Simulation summary

When ZnBa2 (I4/mcm) is calculated with r2SCAN meta-GGA, the ΔEf is -0.1 eV atom⁻¹.

We ran r2SCAN meta-GGA on WC-type ZrS (P-6m2) ((10-10) plane strained biaxially by -2%) and found that its lowest Γ-point phonon frequency excluding acoustic modes (imaginary reported as negative) is 325.5 cm⁻¹.

When V3Ti2 (Fmmm) is calculated with r2SCAN meta-GGA (remark: without LO-TO splitting), the maximum zone-center phonon frequency (no LO-TO splitting) is 251 cm⁻¹.

When TaAlPbSrO6 (F-43m) is calculated with DFT (PBEsol), the CBM effective mass is 0.42 m_e.

We ran BEEF-vdW on ordered Ta0.5Nb0.5Mo4 (Cmmm) and found that its density of states N(E) averaged over approximately EF ± 0.2 eV is 0.506 states/eV per atom.

We ran HSE06 hybrid DFT on YKS2 (R-3m) ((11-20) plane strained biaxially by -1%) and found that its volume per atom is 26 Å3/atom. In the lab, unstrained YKS2 (R-3m) shows a volume of 25.54 Å³/atom (293 K, diffraction).

We ran DFT (PBEsol) on CdY2La (P4/mmm) and found that its ΘD (elastic) is 199.8 K.

When In2Ni3W (P4/mmm) is calculated with PET-OMat-S (machine-learned potential), the lowest Γ-point phonon frequency excluding acoustic modes (imaginary reported as negative) is 77.89 cm⁻¹.

When Ag2Ga2S3Te (P3m1) (on the lattice of In2Ga2S3Te) is calculated with HSE06+D3(BJ), the theoretical energy band gap is 0.0 eV.

When RhIrMo2 (P4/mmm) is calculated with DFT (PBEsol), the bulk modulus K is 319 GPa.

We ran HSE06 hybrid DFT on chalcopyrite GaCuSe2 (I-42d) (uniaxial strain ε = -0.8% along [100]) and found that its lowest Γ-point phonon frequency excluding acoustic modes (imaginary reported as negative) is 63.89 cm⁻¹.

When L10 AuCu (P4/mmm) (-2.4% uniaxial strain along [001]) is calculated with r2SCAN meta-GGA (remark: without LO-TO splitting), the maximum zone-center phonon frequency (no LO-TO splitting) is 193 cm⁻¹.

We ran N12 on Sn6Cu3NiCo2 (R-3) and found that its volume per atom is 17 Å3/atom.

We ran HSE06 hybrid DFT on SnCd3Te4 (I-42m) (keeping the Zn3SnTe4 lattice) and found that its theoretical lowest direct bandgap is 1.676 eV.

When ZrGeO4 (Cmmm) (-2.25% biaxial strain parallel to (010), zero out-of-plane strain) is calculated with revM11, the theoretical energy band gap is 9.2 eV.

We ran r2SCAN meta-GGA on NiCoPd10 (I4/mmm) and found that its volume per atom is 14 Å3/atom.

We ran PET-OMat-S (machine-learned potential) on CsBr (P63/mmc) (keeping the CsI lattice) (remark: without LO-TO splitting) and found that its maximum zone-center phonon frequency (no LO-TO splitting) is 58 cm⁻¹. Measurements on unstrained CsBr (Pm-3m) find a highest zone-centre phonon of 76.39 cm⁻¹ (measured phonon dispersion).

We ran HSE12 on β-PbO (Pbcm) ((100) plane strained biaxially by -1%) and found that its theoretical lowest direct bandgap is 3.554 eV. Experimentally, unstrained PbO (P4/nmm) has a smallest direct gap of 2.84 eV (300 K, optical absorption).

When CaSrN2H (P-1) is calculated with DFT (PBEsol), the volume per atom is 16 Å3/atom.

We ran DFT-LDA on Zn4IrCu (I4/mmm) and found that its volume per atom is 16 Å3/atom.

When In2ZrH6 (P-3m1) is calculated with MS2 (remark: doubtful), the density of states N(E) averaged over approximately EF ± 0.2 eV is 0.193 states/eV per atom.

We ran HSE06 hybrid DFT on L12 Rh3V and found that its theoretical energy band gap is 0.0 eV.

When SbO2At (Cmcm) (-1% biaxial strain in the (001) plane) is calculated with optB86b-vdW (remark: doubtful), the density of states N(E) averaged over approximately EF ± 0.2 eV is 0.335 states/eV per atom.

When CoMoNb2 (P4/mmm) is calculated with HSE06 hybrid DFT, the volume per atom is 16 Å3/atom.